We ran PBE on LaB6 [Pm-3m] (-1.5% biaxial strain in the (001) plane) and found that its computed electronic band gap is 0.00 eV.

When SnPbSi14 [P-42m] (on the lattice of SnGeSi14) is calculated with optB86b-vdW, the computed electronic band gap is 0.00 eV.

We ran LAK on HfMo2O8V [#115] and found that its density of states N(E) averaged over approximately EF ± 0.4 eV is 0.416 states/eV per atom, its spin polarisation in the vicinity of the Fermi level is 31.28 % and its highest spin moment of any atom is 1.779 Bohr magnetons.

When baddeleyite-type O2Ti [#14] (+3% shear deformation between [001] and [010]) is calculated with r²SCAN, the E_strained − E_unstrained is 1.986 meV atom⁻¹ and the shear stress is 2.167 GPa.

When PbSi9 [#82] is calculated with PBE, the hole effective mass (harmonic mean over directions) is 0.200 m0, the isotropic shear modulus μ (Hill approximation) is 53.96 GPa, the E_Hill is 131.5 GPa, the stiffness matrix element C11 is 140.3 GPa and the stiffness matrix element C12 is 41.70 GPa.

We ran PBEsol on As2BeCe2Te [#187] and found that its net magnetic moment μ is 0.33 μ_B/atom.

We ran PBE on InScN2 [P-4m2] and found that its conduction-band effective mass is 0.27 m0.

When fcc Cu is calculated with r2SCAN+D3(BJ), the density of states N(E) averaged over approximately EF ± 0.2 eV is 0.280 states/eV per atom and the avg. Fermi velocity vF is 11.58 10⁵ m/s.

When cubic SZn is calculated with PBEsol, the atomic volume is 19.2 Å^3/atom. Measurements on SZn (F-43m) find a volume of 19.78 Å³/atom (diffraction).

When a sheet of CrGeTe3 (+2.4% biaxial strain in its plane) is calculated with LDA, the ionization potential is 5.40 eV.

When A15 V3Sn [Pm-3n] (+1.5% biaxial strain in the (001) plane) is calculated with PBE, the ρ_calc is 7.284 g/cm^3, the mean NN distance is 2.512 Å, the minimum first-shell distance around V is 2.421 Å, the d_max from V to its first coordination shell is 3.089 Å and the relative change in the (001) interplanar spacing is -1.712 %.

When a sheet of ZrVSe2Te2 (+2.4% biaxial strain in its plane) is calculated with PW91, the net magnetic moment μ is 0.22 μ_B/atom.

When C3NTi4 [#166] (biaxially strained by +2.4% in the (0001) plane) is calculated with PBEsol, the atomic volume is 10.1 Å^3/atom.

When SiGe [C2/c] (at 2 GPa) is calculated with GFN1-xTB (tight binding) (remark: doubtful: the gap is so narrow that the bands may be inverted), the hole effective mass (harmonic mean over directions) is 0.184 m0.

We ran PBE on Al5P3As2 [R3m] and found that its conduction-band effective mass is 0.33 m0.

We ran PBEsol+SOC on zinc-blende Sn0.5Ge0.5 and found that its formation energy is 0.03 eV per atom.

We ran PBE+D3(BJ) on ordered W0.5Mo0.5S2 [#187] (+1.5% biaxial strain parallel to (0001), zero out-of-plane strain) and found that its hole effective mass (harmonic mean over directions) is 0.634 m0, its E_strained − E_unstrained is 7.005 meV atom⁻¹ and its ⟨σ∥⟩ (tension positive) is 4.178 GPa.

When LaYO3 [C2/m] is calculated with r²SCAN, the atomic volume is 15.0 Å^3/atom.

We ran PW91 on ordered Ti0.5Zr0.5S2 [#164] (biaxially strained by +2.4% in the (0001) plane) and found that its computed smallest valence-to-conduction band gap at the same k-point is 0.231 eV.

We ran SevenNet-0 (machine-learned potential) on BeHgTe4Zn2 [#5] (+2.4% biaxial strain parallel to (001), zero out-of-plane strain) and found that its E_strained − E_unstrained is 10.14 meV atom⁻¹ and its ⟨σ∥⟩ (tension positive) is 2.199 GPa.

When MgMn2S4 [#227] is calculated with LDA, the cell parameter a is 9.758 Å, the ρ_calc is 3.752 g/cm^3 and the mean NN distance is 2.310 Å.

We ran PBE on C2NbV [#123] (constrained to the TaNbC2 lattice) and found that its stiffness matrix element C13 is 84.82 GPa, its stiffness matrix element C33 is 416.6 GPa, its stiffness matrix element C44 is 154.9 GPa, its VRH Poisson's ratio is 0.183, its longitudinal wave speed cL in a polycrystal is 8.132 km/s and its polycrystalline transverse sound velocity is 5.066 km/s.

When AlLaO6Sc2 [#146] (under 12 GPa) is calculated with HSE06, the computed electronic band gap is 5.91 eV.

We ran r2SCAN+D3(BJ) on Al4PAs3 [Pmm2] (+0.75% biaxial strain in the (001) plane) and found that its hole effective mass (harmonic mean over directions) is 0.289 m0.

When O8Ru2VW [#65] (constrained to the Hf2WVO8 lattice) is calculated with r²SCAN, the density of states N(E) averaged over approximately EF ± 0.4 eV is 0.428 states/eV per atom, the spin polarisation in the vicinity of the Fermi level is -66.24 % and the highest spin moment of any atom is 1.605 Bohr magnetons.

When ordered In0.5Ga0.5Se0.75Te0.25 [#156] (biaxially strained by +0.5% in the (0001) plane) is calculated with PBE+D3(BJ), the computed electronic band gap is 0.00 eV.

We ran LDA on Ag2CuSn [Pmm2] (-1% biaxial strain in the (001) plane) and found that its atomic volume is 16.1 Å^3/atom.

When HgZnO2 [P3m1] is calculated with PBE, the formation energy is -0.76 eV per atom.

When BePbSSe [P3m1] is calculated with PET-OMat-S (machine-learned potential) (remark: doubtful: it includes the strain energy of another functional's geometry), the formation energy is -0.49 eV per atom.

When LuNbO4 [#65] is calculated with HSE06@PBE, the computed electronic band gap is 4.34 eV.

We ran PBEsol on Fe4N [#221] and found that its density of states N(E) averaged over approximately EF ± 0.2 eV is 1.013 states/eV per atom, its spin polarisation in the vicinity of the Fermi level is -15.53 % and its highest spin moment of any atom is 2.821 Bohr magnetons. As measured, it has an ordered moment of 2 μB (for Fe, face-centre site).

When PdCo [R-3m] (-2.25% biaxial strain in the (0001) plane, other dimensions held) is calculated with PBEsol (remark: not the ground state), the mean NN distance is 2.580 Å, the minimum first-shell distance around Co is 2.580 Å and the d_max from Co to its first coordination shell is 2.585 Å.